| compound | symmetry | case | theory | remark | result | expt. |
|---|---|---|---|---|---|---|
| In1 Pd3 | Pm-3m, #221 | uniaxially strained by -0.8% along [111] | SevenNet-l3i5 (machine-learned potential) | - | atomic volume 16.5 Å3/atom | - |
| Co3 Ni2 Pd2 | R3m, #160 | - | MS0 | - | net magnetization 1.10 Bohr magnetons per atom | - |
| Ag3 Ga2 Te6 Tl1 | I-4, #82 | - | DFT (r2SCAN) | - | formation energy -0.28 eV/atom | - |
| Al4 Cu2 Nb1 W1 | C2, #5 | - | r²SCAN+SOC | doubtful: it includes the strain energy of another functional's geometry | formation energy -0.11 eV/atom | - |
| Mo2 Nb3 Ru2 | R-3m, #166 | - | DFT (PBEsol) | - | atomic volume 15.6 Å3/atom | - |
| Co1 Fe1 Ni2 | I4/mmm, #139 | +2.4% isotropic strain within the (001) plane | optPBE-vdW | - | atomic volume 11.4 Å3/atom | - |
| cubic Mn3Ga | Fm-3m | +3% biaxial strain in the (111) plane, other dimensions held | r²SCAN-L | - | DOS within ~0.2 eV of EF 0.598 states/eV per atom; mean magnitude of the group velocity on the Fermi surface 2.296 10⁵ m/s; highest spin magnetic moment among all atomic sites 3.277 μB | unstrained Mn3Ga (I4/mmm): ordered moment = 3 μB (powder, for Mn, neutron diffraction) |
| LiSn2Cl5 | P1 | +1% biaxial strain in the (001) plane | HSE12 | - | calculated minimum vertical band gap 3.745 eV | - |